We ran HSE06@PBE on SnHfO4 (Cmmm, #65) and found that its computed energy gap is 3.92 eV.

When Ge3SSeTe (Cm, #8) (+2.4% uniaxial strain along [001]) is calculated with optB88-vdW, the computed energy gap is 0.20 eV.

We ran DFT (PBE) on La3Re2O10 (C2/m, #12) (-2.25% biaxial strain in the (001) plane, other dimensions held) and found that its computed energy gap is 0.00 eV.

When HfNb7C2N6 (Pmm2, #25) (-2.4% biaxial strain in the (100) plane) is calculated with r2SCAN meta-GGA, the computed energy gap is 0.00 eV.

We ran DFT (PBEsol) on Y6ScAlN8 (C2/m) (+1% biaxial strain in the (001) plane) and found that its computed energy gap is 0.16 eV.

We ran GW (G0W0@PBE) on rock-salt PbTe and found that its computed energy gap is 1.05 eV. When it is measured, the band gap is 0.19 eV (rock salt, 4 K, earlier experiment).

When rock-salt YN is calculated with vdW-DF2, the computed energy gap is 0.40 eV. Experimentally, it has a band gap of 1.5 eV.

When LiScSTe (Pmm2) (-2% biaxial strain in the (001) plane) is calculated with RPBE, the computed energy gap is 0.00 eV.